Computed values

At the r²SCAN level, Cd2UO5 (space group #15) shows a G of 26 GPa and an elastic modulus (E) of 71 GPa.
According to PBE, Hf2GeN2S2 (space group #166) has a density of 7.77 g cm⁻³ and a cohesion energy of 5.98 eV per atom.
At the r²SCAN level, TbNi2Sb2 (space group #129) (remark: 4f moments left out) shows a magnetic moment per atom of 0.00 μB/atom.
At the HSE06 level, Li2SiF6 (space group P321) shows a calculated band gap of 11.02 eV.
According to r2SCAN+rVV10, W2MoO2Br11 (space group #2) has a mean atomic volume of 28.1 Å³ per atom.
At the r²SCAN level, TmCd2 (space group #191) shows a ΔHf of -0.35 eV per atom.
At the PBEsol level, Li3ZnScS4 (space group Pm) shows a mean atomic volume of 17.8 Å³ per atom.
At the r2SCAN+rVV10 level, ZrIBr (space group #166) shows a density of 5.92 g cm⁻³, a formation energy with respect to competing phases of 39 meV atom⁻¹ and a cohesion energy of 4.21 eV per atom.
According to rev-vdW-DF2, lanthanum tritelluride (space group #63) has a magnetic moment per atom of 0.00 μB/atom.
At the r2SCAN+rVV10 level, La2CuCrO6 (space group #148) shows a mean atomic volume of 11.6 Å³ per atom.
According to r²SCAN, CsCuF4 (space group #127) has a mean atomic volume of 15.7 Å³ per atom.
According to r2SCAN+U, dicalcium ferrite (space group #26) has a mean atomic volume of 12.6 Å³ per atom. Experimentally, Ca2Fe2O5 (Pnma) has a volume of 12.46 Å³/atom (300 K, diffraction).
According to r2SCAN+rVV10, Cs2Ni3S4 (space group #69) has a density of 4.47 g cm⁻³, a formation energy with respect to competing phases of -99 meV atom⁻¹ and a cohesion energy of 4.09 eV per atom.
According to r2SCAN+rVV10, Cs3Sc2Br9 (space group #160) has a density of 4.21 g cm⁻³, a formation energy with respect to competing phases of -39 meV atom⁻¹ and a cohesion energy of 3.80 eV per atom.
According to r2SCAN+U, erbium ferrite orthoferrite has a ΔHf of -2.92 eV per atom. When it is measured, the formation enthalpy is -1400 kJ/mol (298.15 K, solid-state electrochemical cells and DSC).
At the r²SCAN level, BaMn2N2 (space group #14) shows a magnetic moment per atom of 0.00 μB/atom.
At the r2SCAN+rVV10 level, lead(II) selenide (space group #194) shows a ΔHf of -0.62 eV per atom. Measurements on PbSe (Fm-3m) find a formation enthalpy of -102.9 kJ/mol (298 K).
According to r2SCAN+rVV10, diarsenic trioxide (space group #43) has a ΔHf of -1.28 eV per atom. When As2O3 (phase not stated) is measured, the formation enthalpy is -157 kcal/mol (298 K).
At the HSE06 level, FePO4 (space group Cmcm) shows a calculated band gap of 3.42 eV.
At the PBE level, α-gadolinium(III) sulfide shows a largest atomic magnetic moment of 6.89 μ_B, a volume magnetization μ0M of 0.00 T and a magnetic energy difference ΔE = E_other − EFM (lowest-energy other order) of -7 meV per magnetic atom.
At the r²SCAN level, Be2BO2(BO3) (space group Ima2) shows a magnetic moment per atom of 0.00 μB/atom.
According to r2SCAN+rVV10 with independent particles and r2SCAN+rVV10's gap, where absorption reaches 1 per μm, CsYb2Br5 (space group #140) (gap: own, wavelength: 589, thickness: 500) has an optical absorption edge taken at α = 1 μm⁻¹ of 1.19 eV.
According to r²SCAN, K2Mn3S4 (space group #13) has a ΔHf of -1.30 eV per atom.
According to r²SCAN, Ag2Hg3S4 (space group I222) has a density of 6.81 g cm⁻³, a formation energy with respect to competing phases of 43 meV atom⁻¹ and a cohesion energy of 2.26 eV per atom.
According to r²SCAN, Fe4Ir4B (space group P4/mmm) has a magnetic moment per atom of 0.00 μB/atom.
At the r²SCAN level, Ti3Sn (space group #63) shows a mean atomic volume of 18.0 Å³ per atom.
According to r²SCAN, thiospinel CoRh2S4 (space group #227) has a mean atomic volume of 16.9 Å³ per atom.
At the r²SCAN level, KInBr2 (space group #123) shows a density of 3.60 g cm⁻³, a formation energy with respect to competing phases of 22 meV atom⁻¹ and a cohesion energy of 2.83 eV per atom.
According to HSE06, Ba2ThGeO6 (space group #225) has a mean atomic volume of 14.8 Å³ per atom.
According to r2SCAN+rVV10, Ti4MnBi2 (space group #140) has a largest atomic magnetic moment of 2.27 μ_B, a volume magnetization μ0M of 0.08 T, an abs(P(EF)) of 70 % and a magnetic energy difference ΔE = E_other − EFM (lowest-energy other order) of 5 meV per magnetic atom.
At the PBEsol level, CaSm3Be (space group Pm-3m) shows a ΔE(f → empty bands) in the Hubbard-I limit of 5.4 eV.
According to r²SCAN, Pb6Cu2Sn2Se9 (space group #12) has a density of 7.50 g cm⁻³ and a cohesion energy of 3.35 eV per atom.